DFT results

| formula | space group | experiment | theory | calculated smallest direct band-gap energy E_g,dir [eV] | calculated energy gap including spin-orbit interaction [eV] |
|---|---|---|---|---|---|
| O6V2Zn | C2/c, monoclinic | O6V2Zn (C2/m): smallest direct gap 2.6 eV (powder, diffuse reflectance), band gap 2.09 eV (powder, diffuse reflectance) | HSE06 | 3.66 | 3.62 |